Simulation summary

Mg₂Zn₂SiGeO₈ in Imm2 by PBE -> ε_∞ (isotropic average) 3.743, static refractive index n(0) averaged over directions 1.935
ordered Sn₀.₅Ge₀.₅Se in Pmn2₁, substitutional tellurium on the selenium site (next to 3 Sn), sublattice concentration 1/16 by PBE0@PBE -> theoretical widest band gap in the vicinity of the Fermi level 1.429 eV, theoretical ε(lowest unoccupied) − ε(highest occupied) 1.429 eV
wurtzite GaP in P63mc, (11-20) surface, 7.7 Å film by MS2 -> EA 3.8 eV; vs observed: GaP (F-43m): electron affinity 3.8 eV
HfTiGe2 in Amm2, (010) surface, 7.6 Å film by LDA (remark: doubtful: it includes the strain energy of another functional's geometry) -> γ_surf 1.9 J/m^2
GeSb₂Te₄ in R3m, two-dimensional (2D) nanosheet, 1L by HSE06 (remark: doubtful) -> VBM depth below vacuum 4.8 eV
C54 TiSi₂ by PBEsol -> average DOS within approximately ±0.2 eV of the Fermi level 0.374 states/eV per atom
InP, (110) face, film thickness 4.2 Å by PBE -> VBM depth below vacuum 5.4 eV; vs observed: ionisation energy 5.69 eV ((110) face, photoelectric threshold)
2H-WTe₂, two-dimensional (2D) nanosheet, 2L by rVV10 -> EA 3.8 eV
SnBiSbS4, neutral Sb vacancy in a sheet, 28-atom cell, from the pure elements by r²SCAN (remark: doubtful) -> formation energy E_f 1.1 eV
HFeO₂ in Pmn2₁ by PBEsol -> average DOS within approximately ±0.4 eV of the Fermi level 0.492 states/eV per atom, spin polarization ratio near the Fermi energy -85.74 %, largest local spin magnetic moment μ_spin 0.831 μB; vs observed: HFeO2 (α (goethite), Pnma): ordered moment 4 μB (for Fe)
CoAl in P2₁3 by PBE -> cell parameter a 4.593 Å
Ga4As3P in P-43m, neutral As-on-P antisite, 32-atom cell, from the pure elements by PBEsol+D3 (remark: doubtful: it includes the strain energy of another functional's geometry) -> formation energy E_f 0.0 eV